{"compound": "SnGeSiS₆", "space_group": "Cc", "system": "pressurized to 3 GPa", "method": "PBE", "longest Si–neighbour distance in the first coordination sphere [Å]": 2.162, "(V − V0)/V0 [%]": -11.50}
{"compound": "FePtPd3Ni3", "space_group": "P-4m2", "method": "EAM (force field)", "C44 [GPa]": 79.20}
{"compound": "LiMnAsO₄", "space_group": "Pnma", "system": "under uniaxial strain of -0.5% in the [001] direction", "method": "PBE", "remark": "not the ground state", "longest As–neighbour distance in the first coordination sphere [Å]": 1.732, "average transverse strain [%]": 0.111}
{"compound": "NbW₃Te₈", "space_group": "P-6m2", "method": "rev-vdW-DF2", "density [g/cm^3]": 8.946, "mean nearest-neighbor separation [Å]": 2.754, "cell parameter a [Å]": 3.566, "c lattice constant [Å]": 28.07, "average distance from the Te site to its 3 nearest neighbors [Å]": 2.754}
{"compound": "In₂NP", "space_group": "P3m1", "method": "PET-OMat-S (machine-learned potential)", "volume [Å^3/atom]": 21.0}
{"compound": "TlO₄Cl", "space_group": "F-43m", "system": "biaxially strained by +2.25% in the (110) plane, cell otherwise fixed", "method": "PBE", "mean nearest-neighbor separation [Å]": 1.758, "minimum first-shell distance around O [Å]": 1.468, "longest O–neighbour distance in the first coordination sphere [Å]": 1.469}
{"compound": "InTe", "system": "sheet", "method": "PBE+D3(BJ)", "E_vac − E_CBM [eV]": 3.79}
{"compound": "wurtzite BP", "method": "HSE06@PBE", "calculated energy gap [eV]": 1.77, "observed": "BP (adamantine, F-43m): band gap = 2.0 eV (300 K)"}
{"compound": "Ge₂SbInO₅", "space_group": "P3m1", "method": "LDA", "N(E) within ~0.2 eV of EF [states/eV per atom]": 0.330}
{"compound": "HfZr2TiO8", "space_group": "Pm", "system": "+1.5% biaxial strain in the (001) plane", "method": "WC", "calculated Eg^dir [eV]": 3.453}
{"compound": "CsRbLi4I6", "space_group": "C2/m", "method": "PBE", "enthalpy of formation [eV per atom]": -1.43}
{"compound": "MnPdGe", "space_group": "P-62m", "system": "in the unit cell of TiPdGe", "method": "PBE", "mean nearest-neighbor separation [Å]": 2.567, "average distance from the Mn site to its 11 nearest neighbors [Å]": 2.867}
{"compound": "Tl₃Al", "space_group": "P-6m2", "system": "pressurized to 0.5 GPa", "method": "PBE", "remark": "doubtful", "N(E) within ~0.2 eV of EF [states/eV per atom]": 0.340}
{"compound": "MgZn₃O₄", "space_group": "Pmm2", "system": "under uniaxial strain of +1.6% in the [100] direction", "method": "GW (G0W0 from PBE)", "calculated Eg^dir [eV]": 2.380, "observed": "Mg0.25Zn0.75O (alloy, wurtzite, P63mc): band gap = 3.8 eV (film, 300 K, optical absorption)"}
{"compound": "zincblende GeC", "space_group": "F-43m", "method": "LDA", "directionally averaged hole effective mass (harmonic mean) [m0]": 0.343}
{"compound": "RbLiTa₂O₆", "space_group": "Fm-3m", "system": "pressurized to 2.5 GPa", "method": "PBEsol", "volume [Å^3/atom]": 12.5}
{"compound": "VCrB₇C", "space_group": "Pm", "system": "biaxial ε∥ = +1.5%, (001) plane", "method": "PBEsol", "N(E) within ~0.2 eV of EF [states/eV per atom]": 0.132, "strain energy [meV per atom]": 6.545, "⟨σ∥⟩ (tension positive) [GPa]": 9.201}
{"compound": "K₂CdF₂Cl₂", "space_group": "I4/mmm", "method": "vdW-DF2", "electron band mass [m0]": 0.50}
{"compound": "Ga₂PSb", "space_group": "P3m1", "method": "PET-MAD-S 1.6 (machine-learned potential)", "volume [Å^3/atom]": 24.4}
{"compound": "HfZr7N8", "space_group": "C2/m", "system": "-2.25% biaxial strain in the (001) plane", "method": "PBEsol", "cell parameter a [Å]": 10.87, "unit-cell parameter b [Å]": 6.287, "c lattice constant [Å]": 5.654, "density [g/cm^3]": 8.429, "mean nearest-neighbor separation [Å]": 2.240, "minimum first-shell distance around Zr [Å]": 2.251}
{"compound": "LaAuO₂", "space_group": "R-3m", "system": "pressurized to 10 GPa", "method": "PBEsol", "C11 [GPa]": 195.5, "C12 [GPa]": 110.1, "C13 [GPa]": 125.2, "C33 [GPa]": 255.7, "C44 [GPa]": -6.87}
{"compound": "GeF2", "space_group": "Fm-3m", "method": "LDA", "lowest ω_opt(Γ) (< 0 if imaginary) [cm-1]": -98.34, "mean electronic dielectric constant ε∞": 3.900, "mean long-wavelength refractive index": 1.975, "double refraction (ne − no)": 0.000}
{"compound": "PbS", "space_group": "P6₃mc", "method": "r²SCAN+rVV10", "lowest ω_opt(Γ) (< 0 if imaginary) [cm-1]": 31.91}
{"compound": "δ-TaN", "space_group": "Fm-3m", "method": "LAK", "bulk modulus B [GPa]": 332, "observed": "TaN (phase not stated): bulk modulus = 288 GPa"}